Simulation summary

Crystal; Space group; Case; Theory; Remark; Result; measured
B2 ScIr; Pm-3m; -; PBEsol; -; "rigidity modulus 70 GPa; Young modulus 185 GPa"; -
Be2PN3; Pnma; -; evGW0 from r²SCAN; -; minimum direct band gap (evGW0) 7.28 eV; -
calcium metagermanate(2-1-13) surface; R-3; -; r²SCAN; -; surface energy σ 0.82 J/m2; -
Al2HgSiAs4; I-42m; temperature: 300, grain: 50; r²SCAN+rVV10; -; "LTC in the direction of easiest heat flow at 300 K from the phonon Boltzmann equation at the r2SCAN level 8.09 W/(m·K); r2SCAN-BTE orientationally averaged lattice thermal conductivity at 300 K in the isotopically pure limit 7.83 W/(m·K); four-phonon (4ph) share of scattering among the phonons responsible for heat transport at 300 K from the Peierls–Boltzmann equation in r2SCAN 18.8 %; mean free path above which phonons carry half of the heat at 300 K (Boltzmann transport, r²SCAN) 67.0 nm; BTE-calculated LTC along the a axis at 300 K using r2SCAN 8.09 W/(m·K); lattice thermal conductivity along the b axis at 300 K (BTE, r2SCAN) 8.09 W/(m·K)"; -
GaSbO4; I41md; temperature: 300; r²SCAN; -; κ_L along c at 300 K (r2SCAN-BTE) 27.82 W/(m·K); -
NiMoB2O6; R-3; -; r²SCAN+U; -; "rigidity modulus 89 GPa; Young modulus 229 GPa"; -
Mo3Sc4; R-3; -; r²SCAN; -; ΔH_f 0.15 eV atom⁻¹; -
orthorhombic perovskite strontium hafnate; Pnma; -; HSE06; -; "theoretical smallest valence-to-conduction band separation at the same k-point 5.86 eV; theoretical density 7.64 g/cc; decomposition energy (negative if stable) -46 meV atom⁻¹"; "density = 7.6 g/cm³ (orthorhombic perovskite); SrHfO3 (Pnma): band gap = 6.1 eV (film, spectroscopic ellipsometry)"
MgTeS3; P63; -; r²SCAN+rVV10; -; mean atomic volume 24.1 A^3/atom; -
Nb5Sc4C4N5; P-3m1; -; phonons alone in r²SCAN, at 300 K; -; electronic mean free path ℓ at T = 300 K calculated with r²SCAN 4.3 nm; -
AlYGe; P63/mmc; -; Meep, on r²SCAN; -; "wire-grid PER at 365 nm 30.5 dB; wire-grid polarizer transmittance at 365 nm 65 %"; -
Cs4Ba3BiC4O12SeF3(102) surface; Pm; -; r²SCAN+rVV10; may be polar; surface energy σ 0.44 J/m2; -
ordered Mg0.5Zn0.5Cu; Fm-3m; -; r²SCAN, Reuss's bound at 300 K; -; r2SCAN-calculated K_Reuss at 300 K 93.4 GPa; -
AuCs2(107) surface; I4/mmm; -; r²SCAN+rVV10; -; workfunction 1.95 eV; -
9R-BaMnO3; R-3m; -; r²SCAN+U, at 300 K with vibrations; -; atomic volume at 300 K with phonon contributions (r2SCAN+U) 13.16 A^3/atom; volume = 12.93 Å³/atom (diffraction)
magnesium silicon arsenide; P41212; -; r²SCAN; -; ΔH_f -0.35 eV atom⁻¹; -